Calculated properties

Compound	Space group	System	Theory	Remark	Result	experimental value
Cd₅STe₄	R3m, no. 160	(112̄0) face, 9.2 Å slab	GGA-PBE	-	avg. NN distance rNN 2.731 angstrom; extent of the slab's atomic coordinates along the surface normal 7.608 angstrom; min. internuclear distance 2.506 angstrom	-
Sb2S3	C2/m	-	SevenNet-0+D3(BJ) (machine-learned potential)	-	V/N 23.1 Å3/atom	Sb2S3 (Pnma): volume 24.30 Å³/atom (diffraction)
Ag₂HgSiTe₄	I4̄2m, no. 121	-	LDA	-	V/N 29.8 Å3/atom	-
natrotantite (Na₂Ta₄O₁₁)	-	-	LDA	doubtful: it includes the strain energy of another functional's geometry	E_form -3.08 eV atom⁻¹	-